First-principles data

HSE06 run on Gd2AgPtAl8Ge4 (C2/m) finished: net magnetic moment = 0.89 μB/atom
PBEsol run on Mn2Ga5 (P4/mbm), biaxially strained by -3% in the (001) plane finished: net magnetic moment = 0.56 μB/atom; vs measured: unstrained Mn2Ga5 (P4/mbm): saturation moment per atom = 0.3871 μB (magnetisation measurement)
HSE06 run on Rh4Pt6NiRu (P-1) finished: net magnetic moment = 0.84 μB/atom
r2SCAN run on LaIrSbO6 (P312), -3% biaxial strain in the (0001) plane finished: net magnetic moment = 0.11 μB/atom
v2-sregTM run on CaMn2C2 (Fddd), FM spin arrangement finished: net magnetic moment = 0.38 μB/atom
PBEsol run on V3FeCo4 (I4/mmm) finished: net magnetic moment = 0.00 μB/atom
HSE06 run on Ta3Co2Mo4 (P-3m1), cell parameters taken from Ta3W2Mo4 finished: net magnetic moment = 0.52 μB/atom
BEEF-vdW run on FeCoPd4Ni10 (C2/m), under uniaxial strain of -1% in the [010] direction finished: net magnetic moment = 0.73 μB/atom
PBEsol run on CrIr2Ni (I-4m2) finished: net magnetic moment = 0.00 μB/atom
HSE06 run on MoRu2Ni (P4/mmm), on the lattice of NbRu2Ni finished: net magnetic moment = 0.00 μB/atom
PBEsol run on CeFe2Mg3 (P6/mmm) (remark: doubtful) finished: net magnetic moment = 0.00 μB/atom
AM05 run on Hf4Ta4MnFe7 (P-43m) finished: net magnetic moment = 0.17 μB/atom
SOGGA run on CoAu2CuGe2 (C2/m), on the lattice of CoAu2CuSn2 finished: net magnetic moment = 0.00 μB/atom
r2SCAN+SOC run on NaBaVF6 (P312) finished: net magnetic moment = 0.22 μB/atom
LDA run on L12 Ni3Fe finished: net magnetic moment = 1.15 μB/atom; vs measured: saturation moment per atom = 1.183 μB (magnetic induction)
LDA run on VCdBr4 (C2/m), spin spiral, turn angle 120° finished: net magnetic moment = 0.00 μB/atom
AM05 run on Ba2FeBiO6 (Fm-3m) (remark: not the ground state) finished: net magnetic moment = 0.29 μB/atom
PBEsol run on Rh3Ni7 (C2/m), biaxially strained by -1% in the (100) plane (remark: doubtful) finished: net magnetic moment = 0.57 μB/atom
PBEsol run on CoPtPdNi5 (P4/mmm) finished: net magnetic moment = 0.71 μB/atom
PBEsol run on TiFeCoGe (F-43m) finished: net magnetic moment = 0.25 μB/atom
MVS run on Co3Ag2Cu2 (Cm), external pressure of 5 GPa finished: net magnetic moment = 0.78 μB/atom
HSE06 run on Y2CoCu (P4/mmm) (remark: not the ground state) finished: net magnetic moment = 0.34 μB/atom
HSE06 run on ZnNi5 (P6/mmm) finished: net magnetic moment = 0.52 μB/atom
r2SCAN run on Cr2CdC (R3m) finished: net magnetic moment = 0.86 μB/atom
r2SCAN+rVV10 run on C10H14N4NiO10 (P-1), at 2 GPa finished: net magnetic moment = 0.05 μB/atom
HISS run on NdAlSi2 (P-3m1), +0.8% biaxial strain in the (0001) plane finished: net magnetic moment = 0.78 μB/atom
HSE06 run on NpAsS (P4/nmm) finished: net magnetic moment = 1.31 μB/atom
BEEF-vdW run on TaRuCoAl (Pmmm) finished: net magnetic moment = 0.19 μB/atom
PBEsol run on FePt2Pd6 (C2/m) finished: net magnetic moment = 0.55 μB/atom
PBEsol+SOC run on Pu (I4/mmm) finished: net magnetic moment = 0.00 μB/atom
LDA+SOC run on FeCu3 (I4/mmm) finished: net magnetic moment = 0.68 μB/atom
PBEsol run on Co21Ga2B6 (Fm-3m), external pressure of 8 GPa finished: net magnetic moment = 0.64 μB/atom